Relaxed structures from a DFT study of Sr on Si's site in ZrSiO4 (I41/amd)

They can include metastable forms and reference structures, such as a clean host or a free molecule. Learned potentials proposed many of the starting structures, and made any amorphous part.

A periodic cell (O64Si15SrZr16), relaxed in HSE06 with forces of up to 0.17 eV/Å left:
96
Lattice="6.6226 -6.6226 5.988 6.6226 6.6226 5.988 -6.6226 -6.6226 5.988" pbc="T T T"
O -1.229 -1.616 2.693
O 1.216 -1.595 2.68
Si -0.001 -1.645 3.742
Zr 3.235 1.624 3.837
O 3.342 -2.884 4.192
O 3.368 -0.465 4.195
O 0.013 -2.888 4.805
O 0.009 -0.506 4.882
Zr 0.006 -4.961 5.287
Si 3.367 -1.672 5.265
O -4.524 -5.059 5.624
O 4.555 -4.986 5.643
O -2.097 -4.97 5.706
O 2.117 -4.968 5.701
O 4.577 1.648 5.716
O 2.133 1.653 5.816
O 2.151 -1.691 6.34
O 4.589 -1.615 6.345
Zr 0.014 -1.704 6.691
Zr 6.621 5.092 6.723
Si -3.346 -5.003 6.75
Si 3.356 -4.998 6.754
Zr 6.639 -1.271 6.849
Si 3.377 1.651 6.812
O 6.615 -6.172 6.873
O 0.017 -6.222 7.166
O 0.009 -3.796 7.15
O 6.62 0.628 7.226
O 6.628 3.001 7.204
O -3.316 -6.208 7.827
O 3.321 -6.217 7.814
O -3.488 -3.755 7.786
O 3.491 -3.768 7.809
O 3.409 0.419 7.873
O 3.381 2.867 7.889
Sr 6.588 -4.204 8.056
Zr -3.346 -8.268 8.248
Si 0.006 -5.008 8.246
Zr 3.304 -1.68 8.249
Zr 3.33 -8.276 8.262
Si 6.624 1.852 8.309
O -1.231 -8.229 8.622
O -1.215 -1.772 8.599
O 1.234 -1.781 8.599
O 1.212 -8.307 8.682
O 5.45 -1.71 8.654
O 7.804 -1.72 8.654
O -1.211 -4.989 9.311
O 1.22 -4.988 9.313
O 5.414 1.72 9.371
O 7.835 1.715 9.368
O 5.309 -5.096 9.592
O 7.933 -5.075 9.578
Si 0.009 -1.811 9.639
Si -0.034 -8.223 9.679
Zr 3.384 -5.004 9.834
Si 6.627 -1.644 9.789
Zr 3.328 1.647 9.77
Zr 9.923 1.651 9.763
O 3.242 -9.515 10.219
O 3.275 -7.095 10.171
O 3.304 -2.882 10.158
O 9.945 -2.876 10.157
O 3.332 -0.467 10.151
O 9.915 -0.46 10.172
O -0.379 -9.654 10.526
O 0.02 -0.578 10.65
O 0.026 -7.122 10.848
O 0.002 -2.934 10.781
O 6.62 -2.883 10.804
O 6.63 -0.421 10.814
Zr -0.004 -11.871 11.042
Zr 6.628 -5.044 11.214
Zr 0.003 -4.904 11.197
Si 3.314 -1.675 11.237
Si 9.928 -1.677 11.247
Si 3.283 -8.279 11.266
O 2.052 -4.975 11.704
O 0.169 -9.808 11.832
O 4.497 -5.002 11.811
O 4.512 -8.31 12.323
O 2.095 -1.661 12.302
O 4.532 -1.682 12.305
O 8.712 -1.693 12.324
O 11.15 -1.665 12.306
O 2.091 -8.152 12.366
Zr 6.619 -1.695 12.725
Si 3.25 -4.979 12.803
O 6.66 -6.259 13.134
O 6.6 -3.767 13.166
O 3.205 -6.198 13.876
O 3.254 -3.752 13.866
Zr 3.337 -8.295 14.239
Si 6.619 -5.027 14.168
O 5.376 -5.14 15.209
O 7.846 -5.026 15.24

A periodic cell (O64Si15SrZr16, charge -1, net moment 1 μB), relaxed in HSE06 with forces of up to 0.25 eV/Å left:
96
Lattice="6.6226 -6.6226 5.988 6.6226 6.6226 5.988 -6.6226 -6.6226 5.988" pbc="T T T"
O -1.205 -1.615 2.657
O 1.24 -1.595 2.709
Si -0.005 -1.644 3.742
O 1.467 1.16 3.813
Zr 3.456 1.614 3.88
O 3.326 -2.892 4.186
O 3.437 -0.476 4.153
O -0.003 -2.898 4.787
O -0.101 -0.515 4.907
Zr 0.006 -4.97 5.235
Si 3.31 -1.663 5.236
O 4.457 -5.076 5.565
O -2.097 -4.95 5.677
O 2.075 -4.976 5.686
O -4.549 -4.904 5.706
O 4.59 1.643 5.715
O 2.14 1.71 5.827
O 2.078 -1.646 6.284
O 4.494 -1.537 6.319
Zr 6.583 -1.548 6.585
Si -3.306 -4.986 6.749
Si 3.33 -4.979 6.731
O 6.143 -3.517 6.68
Zr -0.009 -1.69 6.719
Zr 6.627 5.116 6.697
Si 3.383 1.666 6.818
O 6.623 -6.19 6.901
O 0.011 -6.187 7.133
O 0.009 -3.768 7.131
O 6.644 0.478 7.166
O 6.646 2.908 7.171
O -3.288 -6.209 7.801
O 3.362 -6.18 7.815
O 3.377 -3.735 7.765
O -3.428 -3.8 7.87
O 3.36 0.445 7.878
O 3.408 2.89 7.871
Zr -3.311 -8.282 8.23
Zr 3.347 -8.251 8.229
Si 0.063 -4.977 8.221
Sr 7.22 -4.398 8.233
Zr 3.317 -1.665 8.228
Si 6.619 1.701 8.236
O -1.201 -8.23 8.58
O 1.245 -8.185 8.584
O 7.798 -1.791 8.591
O -1.232 -1.735 8.621
O 1.218 -1.714 8.605
O 5.384 -1.637 8.664
O -1.161 -4.955 9.291
O 1.267 -4.951 9.288
O 5.409 1.654 9.325
O 7.827 1.656 9.328
Si 0.022 -8.21 9.639
O 5.412 -4.974 9.562
Si 0.002 -1.703 9.673
Si 6.61 -1.662 9.71
Zr 9.906 1.639 9.745
Zr 3.471 -4.968 9.76
Zr 3.308 1.668 9.756
O 3.31 -9.488 10.149
O 3.309 -2.863 10.139
O 9.885 -0.485 10.116
O 3.322 -7.065 10.17
O 9.939 -2.901 10.159
O 3.285 -0.427 10.177
O 0.065 -9.453 10.625
O -0.002 -7.005 10.743
O -0.006 -0.449 10.66
O 0.012 -2.875 10.783
O 6.691 -2.902 10.759
O 6.651 -0.451 10.78
Zr -0.064 -11.619 11.163
Si 3.301 -8.285 11.228
Zr 0.077 -4.901 11.224
Si 3.313 -1.661 11.224
Si 9.935 -1.674 11.219
Zr 6.583 -5.032 11.294
O 2.1 -4.961 11.664
O 4.521 -4.982 11.79
O 2.076 -8.283 12.289
O 4.491 -8.332 12.332
O 2.112 -1.667 12.311
O 4.548 -1.685 12.271
O 8.733 -1.668 12.297
O 11.154 -1.654 12.277
Zr 6.643 -1.664 12.69
Si 3.269 -4.972 12.777
O 6.62 -6.213 13.185
O 6.625 -3.743 13.16
O 3.237 -6.205 13.828
O 3.261 -3.757 13.844
Zr 3.307 -8.289 14.217
Si 6.628 -4.967 14.222
O 5.38 -4.975 15.254
O 7.854 -4.968 15.279

A periodic cell (O64Si15SrZr16, charge -2), relaxed in HSE06 with forces of up to 0.14 eV/Å left:
96
Lattice="6.6226 -6.6226 5.988 6.6226 6.6226 5.988 -6.6226 -6.6226 5.988" pbc="T T T"
O -1.198 -1.61 2.648
O 1.249 -1.608 2.722
Si -0.006 -1.654 3.742
O 1.472 1.114 3.858
Zr 3.36 1.582 3.947
O 3.475 -0.515 4.137
O 3.33 -2.921 4.204
O -0.009 -2.914 4.782
O -0.156 -0.54 4.914
Zr 0 -4.978 5.235
Si 3.298 -1.675 5.235
O 4.433 -5.122 5.555
O -2.104 -4.954 5.679
O 2.06 -4.979 5.69
O -4.554 -4.89 5.715
O 4.592 1.628 5.737
O 2.16 1.823 5.9
O 2.05 -1.642 6.264
O 4.456 -1.502 6.337
Zr 6.55 -1.624 6.537
O 6.089 -3.507 6.634
Si 3.321 -4.977 6.729
Zr -0.026 -1.695 6.726
Zr 6.629 5.133 6.686
Si -3.309 -4.996 6.756
O 6.629 -6.19 6.899
Si 3.407 1.696 6.855
O -0.012 -6.184 7.13
O -0.014 -3.771 7.139
O 6.639 0.458 7.155
O 6.641 2.899 7.174
O 3.365 -3.723 7.75
O -3.307 -6.236 7.78
O 3.37 -6.17 7.822
O -3.433 -3.811 7.876
O 3.344 0.46 7.897
O 3.466 2.91 7.914
Zr -3.303 -8.287 8.228
Zr 3.353 -8.242 8.23
Si 0.029 -4.981 8.235
Sr 7.26 -4.379 8.213
Zr 3.308 -1.653 8.232
Si 6.616 1.676 8.225
O -1.191 -8.243 8.561
O 1.26 -8.142 8.554
O 7.782 -1.807 8.584
O -1.241 -1.722 8.625
O 1.211 -1.714 8.605
O 5.356 -1.641 8.682
O -1.188 -4.967 9.307
O 1.253 -4.954 9.285
O 5.413 1.631 9.33
O 7.827 1.643 9.32
Si 0.041 -8.192 9.609
O 5.42 -4.95 9.552
Si -0.005 -1.696 9.678
Si 6.599 -1.666 9.703
Zr 9.9 1.625 9.731
Zr 3.497 -4.964 9.767
Zr 3.3 1.673 9.771
O 3.298 -2.863 10.134
O 9.867 -0.49 10.108
O 3.309 -9.482 10.156
O 3.327 -7.064 10.173
O 9.931 -2.898 10.153
O 3.269 -0.425 10.188
O 0.141 -9.444 10.564
O -0.015 -7.009 10.727
O -0.009 -0.442 10.662
O 0.007 -2.875 10.781
O 6.697 -2.9 10.757
O 6.653 -0.456 10.777
Zr -0.093 -11.567 11.175
Si 3.293 -8.283 11.234
Zr 0.066 -4.914 11.224
Si 3.305 -1.666 11.224
Si 9.933 -1.678 11.215
Zr 6.655 -5.059 11.271
O 2.102 -4.96 11.664
O 4.534 -4.992 11.781
O 2.072 -8.29 12.294
O 4.481 -8.344 12.341
O 2.109 -1.682 12.314
O 4.546 -1.691 12.26
O 8.737 -1.663 12.296
O 11.154 -1.647 12.271
Zr 6.645 -1.674 12.677
Si 3.281 -4.978 12.766
O 6.641 -6.216 13.185
O 6.627 -3.732 13.166
O 3.246 -6.213 13.821
O 3.269 -3.762 13.839
Zr 3.291 -8.304 14.218
Si 6.635 -4.963 14.218
O 5.38 -4.968 15.249
O 7.862 -4.961 15.275

A periodic cell (O64Si15SrZr16, charge -1, net moment 1 μB), relaxed in HSE06 with forces of up to 0.19 eV/Å left:
96
Lattice="6.6226 -6.6226 5.988 6.6226 6.6226 5.988 -6.6226 -6.6226 5.988" pbc="T T T"
O -1.212 -1.63 2.65
O 1.237 -1.537 2.709
Si -0.015 -1.631 3.737
Zr 3.586 1.618 3.735
O 3.473 -0.472 4.115
O 3.305 -2.884 4.17
O 1.627 1.363 4.184
O 0 -2.891 4.773
O -0.113 -0.492 4.891
Zr 0.013 -4.974 5.208
Si 3.309 -1.644 5.214
O 4.451 -5.06 5.57
O -2.082 -4.976 5.66
O 2.08 -4.976 5.676
O -4.546 -4.912 5.696
O 4.498 1.63 5.659
O 1.944 1.875 6.071
O 2.072 -1.604 6.257
O 4.484 -1.564 6.31
Zr 6.573 -1.673 6.584
Si -3.294 -4.978 6.709
Si 3.329 -4.975 6.732
O 6.246 -3.573 6.749
Zr -0.012 -1.679 6.708
Zr 6.612 5.08 6.663
Si 3.359 1.682 6.817
O 6.58 -6.242 6.886
O 0.049 -6.18 7.106
O 0.048 -3.763 7.111
O 6.619 0.449 7.152
O 6.622 2.88 7.159
O -3.347 -6.171 7.81
O 3.376 -6.182 7.805
O -3.36 -3.795 7.836
O 3.372 -3.733 7.764
O 3.35 0.446 7.853
O 3.446 2.89 7.88
Zr -3.312 -8.297 8.225
Zr 3.344 -8.25 8.223
Si 0.153 -4.973 8.186
Zr 3.319 -1.664 8.217
Si 6.601 1.664 8.221
Sr 7.332 -4.642 8.262
O -1.207 -8.19 8.568
O 1.243 -8.18 8.569
O 7.803 -1.868 8.618
O -1.237 -1.753 8.609
O 1.216 -1.719 8.591
O 5.368 -1.639 8.668
O -1.074 -4.968 9.254
O 1.329 -4.961 9.273
O 5.402 1.638 9.321
O 7.818 1.647 9.311
Si 0.02 -8.198 9.627
O 5.443 -4.974 9.562
Si -0.002 -1.713 9.663
Si 6.599 -1.69 9.706
Zr 3.298 1.663 9.742
Zr 3.485 -4.967 9.75
Zr 9.896 1.635 9.752
O 3.312 -2.867 10.142
O 9.972 -2.924 10.143
O 9.877 -0.499 10.114
O 3.301 -9.492 10.151
O 3.323 -7.063 10.162
O 3.265 -0.427 10.163
O 0.053 -9.451 10.596
O -0.009 -0.462 10.65
O -0.002 -7.009 10.739
O 0.006 -2.904 10.763
O 6.623 -2.888 10.809
O 6.66 -0.456 10.76
Zr -0.084 -11.582 11.198
Si 3.299 -8.282 11.223
Zr 0.078 -4.942 11.242
Si 3.3 -1.657 11.216
Si 9.931 -1.7 11.207
Zr 6.507 -4.998 11.358
O 2.069 -4.967 11.673
O 4.466 -4.977 11.78
O 2.085 -8.28 12.294
O 4.495 -8.324 12.319
O 2.103 -1.678 12.307
O 8.727 -1.69 12.284
O 11.143 -1.675 12.27
O 4.524 -1.643 12.277
Zr 6.633 -1.657 12.682
Si 3.23 -4.974 12.786
O 6.551 -6.21 13.211
O 6.501 -3.721 13.212
O 3.227 -6.204 13.834
O 3.24 -3.756 13.845
Zr 3.296 -8.284 14.209
Si 6.59 -4.963 14.249
O 5.356 -4.98 15.294
O 7.843 -4.957 15.269

A periodic cell (O64Si15SrZr16, charge +2), relaxed in HSE06 with forces of up to 0.37 eV/Å left:
96
Lattice="6.6226 -6.6226 5.988 6.6226 6.6226 5.988 -6.6226 -6.6226 5.988" pbc="T T T"
O -1.197 -1.587 2.612
O 1.197 -1.608 2.642
Si -0.013 -1.635 3.736
O 1.427 1.222 3.684
Zr 3.414 1.514 3.92
O 3.292 -2.954 4.163
O 3.416 -0.545 4.18
O -0.012 -2.887 4.773
O -0.109 -0.484 4.865
Zr -0.001 -4.956 5.249
Si 3.293 -1.745 5.243
O 4.427 -5.194 5.499
O -2.16 -5.006 5.615
O 2.045 -5.006 5.636
O 4.63 1.619 5.724
O 2.199 1.677 5.838
O -4.723 -4.983 5.944
O 2.072 -1.681 6.309
O 4.502 -1.668 6.324
Si 3.289 -5.032 6.68
Zr -0.012 -1.661 6.728
Zr 6.53 -1.447 6.677
Si -3.292 -5.042 6.762
Si 3.438 1.644 6.83
Zr 6.624 4.825 6.758
O 5.888 -3.983 6.911
O -0.032 -3.746 7.146
O 6.648 0.495 7.116
O -0.016 -6.185 7.159
O 6.652 2.869 7.156
O 3.274 -3.785 7.732
O -3.236 -6.252 7.827
O 3.268 -6.217 7.801
O 5.706 -5.174 7.777
O -3.222 -3.796 7.826
O 3.404 0.416 7.88
O 3.454 2.865 7.884
Zr -3.29 -8.321 8.224
Zr 3.298 -8.29 8.239
Si 0.005 -4.964 8.219
Sr 7.701 -3.879 8.204
Zr 3.283 -1.696 8.24
Si 6.639 1.664 8.243
O -1.202 -8.316 8.632
O 5.409 -1.619 8.62
O 7.809 -1.537 8.613
O 1.22 -8.292 8.656
O -1.191 -1.592 8.699
O 1.217 -1.607 8.684
O 5.398 -4.822 9.072
O -1.161 -4.965 9.34
O 1.235 -4.946 9.283
O 5.431 1.637 9.309
O 7.853 1.63 9.286
Si -0.002 -8.274 9.712
Zr 3.29 -4.989 9.675
Si 6.599 -1.588 9.727
Zr 3.352 1.631 9.732
Zr 9.906 1.601 9.67
Si 0.024 -1.599 9.777
O 3.302 -2.882 10.109
O 9.88 -2.922 10.129
O 9.898 -0.501 10.101
O 3.289 -9.533 10.179
O 3.289 -7.096 10.159
O 3.272 -0.443 10.186
O 6.713 -2.915 10.655
O -0.027 -9.454 10.839
O -0.004 -7.035 10.776
O 0.021 -2.854 10.811
O 6.589 -0.434 10.837
O 0.011 -0.419 10.934
Zr -0.107 -11.548 11.04
Si 3.275 -8.313 11.244
Zr 6.798 -5.042 11.221
Zr 0.074 -4.933 11.17
Si 3.303 -1.687 11.223
Si 9.92 -1.704 11.209
O 4.59 -4.97 11.519
O 2.139 -4.971 11.615
O 2.046 -8.364 12.325
O 4.501 -8.302 12.324
O 2.09 -1.691 12.312
O 4.54 -1.717 12.273
O 8.721 -1.683 12.307
O 11.159 -1.687 12.272
Si 3.405 -4.97 12.644
Zr 6.626 -1.662 12.717
O 6.687 -6.19 13.133
O 6.681 -3.74 13.096
O 3.374 -6.193 13.73
O 3.358 -3.776 13.749
Zr 3.403 -8.235 14.221
Si 6.684 -4.947 14.161
O 5.438 -4.953 15.213
O 7.862 -4.937 15.294

A periodic cell (O64Si15SrZr16, charge +4, net moment 2 μB), relaxed in DD-RSH-CAM with forces of up to 0.11 eV/Å left:
96
Lattice="6.6226 -6.6226 5.988 6.6226 6.6226 5.988 -6.6226 -6.6226 5.988" pbc="T T T"
O -1.217 -1.623 2.633
O 1.195 -1.571 2.676
Zr 3.67 1.593 3.635
Si -0.031 -1.622 3.733
O 3.411 -0.46 4.136
O 3.344 -2.88 4.195
O 1.724 1.52 4.498
O -0.018 -2.849 4.799
O -0.117 -0.428 4.822
Zr 0.006 -4.963 5.239
Si 3.328 -1.641 5.239
O -2.132 -4.992 5.645
O 4.487 1.625 5.622
O 4.541 -5.086 5.655
O 2.121 -4.988 5.679
O -4.63 -5.043 5.752
O 1.935 1.921 5.847
O 6.492 -3.246 5.983
O 2.09 -1.625 6.282
O 4.51 -1.559 6.342
Si -3.325 -5.025 6.696
Si 3.348 -5 6.745
Zr -0.02 -1.705 6.685
Zr 6.604 4.921 6.713
Zr 6.562 -1.299 6.844
Si 3.365 1.665 6.765
O 6.606 -6.122 7.029
O 0.051 -6.208 7.134
O 0.045 -3.793 7.11
O 6.599 0.62 7.193
O 6.61 2.942 7.173
O -3.333 -6.182 7.834
O 3.347 -6.186 7.845
O -3.425 -3.825 7.815
O 3.398 -3.774 7.802
O 3.31 0.446 7.793
O 3.331 2.86 7.821
Zr 3.318 -8.274 8.233
Si 0.148 -4.993 8.168
Sr 7.372 -4.222 8.233
Zr 3.261 -1.679 8.216
Zr -3.332 -8.331 8.25
Si 6.599 1.8 8.297
O 1.207 -8.262 8.646
O -1.216 -1.749 8.612
O 1.197 -1.741 8.605
O 5.41 -1.679 8.632
O -1.208 -8.281 8.672
O 7.766 -1.774 8.651
O -1.033 -4.995 9.273
O 1.289 -4.981 9.293
O 5.384 1.704 9.331
O 5.47 -4.986 9.437
O 7.8 1.699 9.356
Si 0.011 -8.226 9.701
Si -0.005 -1.765 9.669
Zr 3.306 1.644 9.719
Zr 3.269 -4.988 9.752
Si 6.567 -1.672 9.77
Zr 9.887 1.633 9.781
O 9.971 -2.925 10.118
O 3.295 -0.463 10.137
O 9.9 -0.502 10.129
O 3.253 -9.51 10.171
O 3.296 -7.078 10.171
O 3.316 -2.89 10.155
O 0.26 -9.658 10.619
O 6.548 -2.977 10.714
O -0.009 -0.57 10.745
O -0.027 -7.105 10.845
O -0.01 -2.94 10.776
O 6.601 -0.479 10.821
Zr -0.055 -11.812 11.026
Si 3.255 -8.293 11.245
Zr 0.053 -4.917 11.227
Si 3.3 -1.669 11.227
Si 9.921 -1.715 11.209
Zr 6.403 -5.024 11.429
O 2.03 -4.979 11.678
O 4.399 -4.979 11.709
O 4.467 -8.314 12.325
O 2.045 -8.243 12.336
O 2.079 -1.654 12.299
O 4.506 -1.673 12.317
O 8.705 -1.716 12.284
O 11.137 -1.674 12.282
Zr 6.613 -1.664 12.735
Si 3.204 -4.974 12.785
O 6.551 -6.223 13.166
O 6.51 -3.769 13.201
O 3.219 -6.186 13.842
O 3.23 -3.772 13.848
Zr 3.345 -8.247 14.221
Si 6.584 -5.009 14.221
O 7.823 -5.081 15.242
O 5.369 -5.044 15.276

A periodic cell (O64Si15SrZr16, charge +3, net moment 1 μB), relaxed in DD-RSH-CAM with forces of up to 0.10 eV/Å left:
96
Lattice="6.6226 -6.6226 5.988 6.6226 6.6226 5.988 -6.6226 -6.6226 5.988" pbc="T T T"
O -1.209 -1.635 2.635
O 1.203 -1.584 2.676
Zr 3.662 1.6 3.625
Si -0.023 -1.628 3.736
O 3.413 -0.458 4.135
O 3.358 -2.877 4.202
O 1.725 1.54 4.481
O -0.021 -2.866 4.793
O -0.066 -0.473 4.859
Si 3.342 -1.638 5.243
Zr -0.006 -4.954 5.256
O 4.545 -5.086 5.642
O 4.479 1.628 5.612
O -4.633 -5.056 5.711
O -2.147 -4.976 5.662
O 2.126 -4.983 5.675
O 1.917 1.904 5.844
O 6.498 -3.247 5.974
O 2.108 -1.638 6.289
O 4.526 -1.55 6.344
Si -3.359 -5.019 6.696
Si 3.355 -5.001 6.739
Zr -0.01 -1.694 6.683
Zr 6.609 4.914 6.711
Zr 6.577 -1.304 6.844
Si 3.352 1.665 6.753
O 6.627 -6.133 7
O 0.065 -6.21 7.136
O 0.061 -3.792 7.117
O 6.584 0.609 7.193
O 6.606 2.936 7.176
O -3.342 -6.182 7.829
O 3.358 -6.197 7.819
O -3.482 -3.827 7.819
O 3.427 -3.765 7.778
O 3.308 0.445 7.786
O 3.325 2.862 7.812
Zr 3.326 -8.264 8.235
Si 0.18 -4.997 8.178
Zr 3.268 -1.685 8.22
Zr -3.326 -8.325 8.251
Sr 7.204 -4.239 8.299
Si 6.586 1.793 8.298
O 1.212 -8.274 8.64
O -1.219 -1.759 8.612
O 1.203 -1.732 8.603
O 5.426 -1.688 8.641
O -1.209 -8.28 8.671
O 7.776 -1.758 8.655
O -1.03 -4.997 9.263
O 1.322 -4.983 9.294
O 5.369 1.705 9.331
O 7.787 1.701 9.358
O 5.427 -4.984 9.547
Si 0.015 -8.231 9.691
Zr 3.434 -4.987 9.747
Si -0.003 -1.766 9.661
Zr 3.294 1.645 9.71
Si 6.584 -1.642 9.781
Zr 9.878 1.634 9.782
O 9.986 -2.92 10.118
O 3.302 -0.453 10.136
O 9.907 -0.501 10.135
O 3.248 -9.519 10.173
O 3.297 -7.093 10.165
O 3.309 -2.873 10.152
O 0.256 -9.664 10.608
O -0.008 -0.57 10.733
O -0.021 -7.117 10.84
O -0.005 -2.94 10.77
O 6.613 -2.889 10.791
O 6.599 -0.431 10.808
Zr -0.055 -11.813 11.001
Si 3.256 -8.297 11.241
Zr 0.077 -4.927 11.197
Si 3.301 -1.662 11.224
Si 9.937 -1.713 11.212
Zr 6.337 -5.021 11.352
O 2.008 -4.979 11.708
O 4.377 -4.993 11.776
O 4.462 -8.327 12.329
O 2.045 -8.236 12.332
O 2.079 -1.651 12.296
O 4.503 -1.665 12.318
O 8.727 -1.701 12.29
O 11.156 -1.678 12.278
Zr 6.626 -1.68 12.721
Si 3.167 -4.98 12.814
O 6.526 -6.231 13.149
O 6.493 -3.763 13.189
O 3.182 -6.194 13.868
O 3.205 -3.769 13.869
Zr 3.342 -8.258 14.224
Si 6.567 -5.012 14.188
O 7.809 -5.081 15.216
O 5.359 -5.045 15.261

A periodic cell (O64Si15SrZr16, charge +2, net moment 2 μB), relaxed in DD-RSH-CAM with forces of up to 0.21 eV/Å left:
96
Lattice="6.6226 -6.6226 5.988 6.6226 6.6226 5.988 -6.6226 -6.6226 5.988" pbc="T T T"
O -1.209 -1.635 2.624
O 1.203 -1.591 2.674
Zr 3.701 1.594 3.633
Si -0.026 -1.635 3.73
O 3.418 -0.469 4.102
O 3.325 -2.881 4.171
O 1.774 1.486 4.581
O -0.029 -2.873 4.782
O -0.071 -0.474 4.856
Zr -0.001 -4.964 5.223
Si 3.321 -1.645 5.212
O 4.498 -5.097 5.605
O -2.132 -4.989 5.647
O 4.478 1.614 5.616
O -4.615 -4.994 5.722
O 2.105 -4.977 5.666
O 2.096 -1.627 6.268
O 4.506 -1.559 6.297
O 6.324 -3.54 6.638
Si -3.335 -4.999 6.69
Si 3.339 -4.992 6.726
Zr -0.006 -1.685 6.693
Zr 6.577 -1.471 6.678
Zr 6.603 4.899 6.69
Si 3.366 1.676 6.771
O 6.655 -6.179 7.017
O 0.07 -6.184 7.112
O 0.059 -3.774 7.108
O 6.607 0.508 7.168
O 6.597 2.88 7.157
O -3.38 -6.162 7.826
O 3.365 -6.189 7.805
O -3.392 -3.813 7.817
O 3.402 -3.758 7.763
O 3.289 0.451 7.791
O 3.36 2.87 7.827
Zr -3.321 -8.328 8.228
Zr 3.313 -8.256 8.227
Si 0.196 -4.978 8.166
Zr 3.296 -1.681 8.206
Si 6.586 1.701 8.257
Sr 7.375 -4.397 8.448
O 1.209 -8.255 8.613
O -1.212 -8.221 8.608
O 7.781 -1.827 8.624
O -1.219 -1.721 8.622
O 1.205 -1.703 8.605
O 5.401 -1.639 8.625
O -1.014 -4.978 9.254
O 1.34 -4.962 9.275
O 5.372 1.66 9.307
O 7.788 1.668 9.331
O 5.44 -4.992 9.551
Si -0.003 -8.25 9.675
Zr 3.448 -4.979 9.73
Si 0.002 -1.702 9.679
Si 6.581 -1.659 9.728
Zr 3.288 1.65 9.718
Zr 9.88 1.625 9.773
O 3.318 -2.869 10.139
O 9.977 -2.939 10.12
O 9.886 -0.518 10.12
O 3.275 -0.443 10.137
O 3.276 -9.51 10.159
O 3.308 -7.086 10.154
O 0.008 -9.514 10.677
O 0.002 -0.5 10.743
O -0.002 -7.046 10.771
O -0.003 -2.907 10.769
O 6.614 -2.9 10.771
O 6.62 -0.452 10.781
Zr -0.078 -11.646 11.08
Si 3.28 -8.293 11.225
Zr 0.089 -4.944 11.207
Si 3.294 -1.658 11.21
Si 9.929 -1.722 11.203
Zr 6.343 -5.005 11.375
O 2.027 -4.968 11.687
O 4.386 -5.002 11.777
O 8.565 -4.646 11.886
O 2.066 -8.273 12.299
O 4.479 -8.308 12.32
O 2.081 -1.665 12.29
O 4.498 -1.651 12.294
O 8.728 -1.703 12.286
O 11.149 -1.687 12.265
Zr 6.624 -1.657 12.703
Si 3.171 -4.983 12.804
O 6.559 -6.202 13.173
O 6.469 -3.744 13.192
O 3.185 -6.197 13.852
O 3.212 -3.774 13.855
Zr 3.325 -8.263 14.213
Si 6.569 -4.976 14.22
O 5.354 -5.025 15.275
O 7.803 -4.977 15.257

A periodic cell (O64Si15SrZr16, charge +1, net moment 1 μB), relaxed in DD-RSH-CAM with forces of up to 0.11 eV/Å left:
96
Lattice="6.6226 -6.6226 5.988 6.6226 6.6226 5.988 -6.6226 -6.6226 5.988" pbc="T T T"
O 1.218 -1.63 2.646
O -1.214 -1.527 2.687
Si 0.024 -1.622 3.728
Zr 3.179 1.654 3.748
O 3.33 -2.868 4.162
O 3.315 -0.445 4.165
O 0.009 -2.862 4.777
O 0.067 -0.457 4.854
Zr -0.013 -4.973 5.203
Si 3.334 -1.656 5.23
O -4.473 -5.039 5.581
O -2.1 -4.975 5.668
O 2.086 -4.986 5.655
O 4.537 -4.942 5.661
O 4.585 1.657 5.695
O 2.23 1.629 5.802
O 2.136 -1.677 6.319
O 4.542 -1.636 6.311
Si -3.34 -4.98 6.723
Si 3.303 -4.978 6.679
O 6.871 -3.553 6.688
Zr 0 -1.685 6.678
Zr 6.65 -1.494 6.681
Zr 6.636 5.063 6.669
Si 3.45 1.646 6.82
O 6.641 -6.226 6.882
O -0.079 -6.191 7.112
O -0.068 -3.782 7.096
O 6.64 2.899 7.149
O 6.636 0.506 7.175
O -3.36 -6.178 7.801
O 3.379 -6.144 7.815
O 3.377 -3.802 7.812
O -3.398 -3.749 7.763
O 3.438 0.429 7.863
O 3.403 2.858 7.867
Zr 3.321 -8.315 8.222
Zr -3.331 -8.246 8.222
Si -0.201 -4.981 8.162
Zr 3.309 -1.64 8.219
Si 6.655 1.725 8.241
Sr 5.886 -4.721 8.368
O -1.215 -8.261 8.624
O 1.207 -8.227 8.621
O 5.449 -1.855 8.63
O 1.219 -1.764 8.584
O -1.214 -1.734 8.573
O 7.836 -1.65 8.63
O 1.012 -4.984 9.245
O -1.345 -4.958 9.267
O 5.451 1.681 9.322
O 7.866 1.673 9.302
Zr 2.915 -4.998 9.617
O 7.814 -4.963 9.576
Si -0.003 -1.749 9.637
Si -0.004 -8.263 9.695
Si 6.648 -1.689 9.726
Zr 9.958 1.664 9.723
Zr 3.353 1.639 9.77
O 3.306 -9.48 10.147
O 3.188 -7.068 10.088
O 3.254 -2.929 10.122
O 9.917 -2.863 10.14
O 3.357 -0.512 10.117
O 9.955 -0.44 10.132
O 4.843 -5.115 10.569
O 0.006 -0.52 10.647
O -0.012 -9.51 10.715
O 0 -2.924 10.742
O -0.005 -7.043 10.779
O 6.638 -2.894 10.811
O 6.608 -0.461 10.767
Zr 0.066 -11.728 11.146
Si 3.291 -8.25 11.192
Zr -0.09 -4.926 11.235
Si 3.315 -1.712 11.202
Si 9.937 -1.652 11.209
Zr 6.898 -4.983 11.391
O 2.147 -4.995 11.604
O 4.681 -4.648 11.889
O 4.516 -8.23 12.245
O 2.108 -8.187 12.283
O 2.108 -1.685 12.267
O 4.52 -1.698 12.282
O 11.14 -1.669 12.288
O 8.732 -1.637 12.295
Zr 6.615 -1.66 12.712
Si 3.255 -4.94 12.762
O 6.681 -6.202 13.18
O 6.769 -3.749 13.216
O 3.325 -6.17 13.773
O 3.272 -3.746 13.816
Zr 3.311 -8.297 14.19
Si 6.673 -4.987 14.245
O 5.43 -4.991 15.265
O 7.893 -5.037 15.286
